Calculated properties

At the RPBE level, V2GeC (P63/mmc) (remark: without LO-TO splitting) shows a maximum zone-center phonon frequency (no LO-TO splitting) of 660 cm⁻¹.

According to MS2, Ba₆Al₄(B₆O₁₃)(B₆O₁₄)(BO₃)₂ (P1̄) has an a-axis length of 7.018 angstrom, a unit-cell parameter b of 13.927 angstrom, a unit-cell edge length c of 14.728 angstrom, a unit-cell parameter α of 86.70 degrees, a lattice parameter β of 88.99 degrees and a unit-cell parameter γ of 83.64 degrees.

At the r2SCAN meta-GGA level, Nb5Ga3 (I4/mcm) shows an a-axis length of 10.311 angstrom and a unit-cell edge length c of 5.054 angstrom. In the lab, Nb5Ga3 (I4/mcm) shows a = 10.306, c = 5.07 Å (W5Si3 type).

According to PET-MAD (a learned potential that was trained on r2SCAN), at its own relaxed structure and not DFT's, MgB₄ (Pnma) has an atomic volume of 9.0 Å³ per atom. In experiments on it, the volume is 9.04 Å³/atom (diffraction).

At the PBE0 level, delta-YH₂ (Fm3̄m) shows an E_f of -0.78 eV/atom. In the lab, YH2 (Fm-3m) shows a formation enthalpy of -54 kcal/mol (298.15 K).

According to RPBE, CaB3O3(OH)5·4H2O (P21/c) (remark: it relaxed far from the starting structure) has a C33 of 29.0 GPa, a C44 of 8.0 GPa and a C66 of 10.1 GPa.

According to DFT (PBEsol), cubic Laves phase LaAl₂ has an atomic volume of 21.8 Å³ per atom.

At the QSGW with the vertex level, SrCd2Sb2 (P-3m1) (on the r2SCAN+rVV10 structure) shows a calculated minimum direct band gap of 0.79 eV.